First-principles data

strontium magnesium phosphide SrMg2P2 (I4/mmm, no. 139) / PBEsol (remark: doubtful) / ε_s: 34
Cs2H4AsP (Imm2) / r²SCAN / ε_s: 9
zinc titanium nitride ZnTiN2 (I-42d, no. 122), +1.12% [001]/[100] shear strain / r²SCAN / ε_s: 15
sodium iridium selenide NaIrSe2 (R3m, no. 160) / PBEsol (remark: doubtful) / ε_s: 16
alpha-PbO2-type GeO2, +4.5% [010]/[100] shear strain / r²SCAN+D3(BJ)-ATM / ε_s: 13; vs observed: unstrained GeO2 (phase not stated): static permittivity 7.44 (in the basal plane, 298 K, infrared)
magnesium cadmium zinc sulfide Mg2CdZnS4 (Cm, no. 8) / PBEsol / ε_s: 8
kesterite Ag2S4SiZn / r²SCAN+D3(BJ)-ATM / ε_s: 8
cesium barium cadmium selenide Cs2BaCd2Se4 (C2/m, no. 12), +1.2% strain applied along the [100] axis / r²SCAN / ε_s: 10
Ba4ClF7 (Pm) / PBEsol / ε_s: 12
AsBr6Li2Na (R-3, no. 148) / PBEsol / ε_s: 12
LiCuAl2Te4 (I-4) / PBEsol / ε_s: 10
wurtzite TeZn (P6_3mc, no. 186), +2.4% equibiaxial strain in (10-10), other strain components zero / r²SCAN / ε_s: 11; vs observed: unstrained TeZn (zincblende): static permittivity 10.1 (unclamped)
Br2CdClNa (P2_1/m, no. 11) / PBEsol / ε_s: 8
CoPS (P2_13, no. 198) / PBEsol / ε_s: 27
magnesium vanadium oxide Mg2V2O7 (P-1, no. 2), -1% (010) biaxial strain / PBEsol / ε_s: 12; vs observed: unstrained Mg2V2O7 (P-1): static permittivity 10.5 (polycrystal, microwave dielectric measurement)
cesium cadmium thallium chloride CsCdTlCl6 (P312, no. 149), +0.75% (0001) biaxial strain / PBEsol / ε_s: 7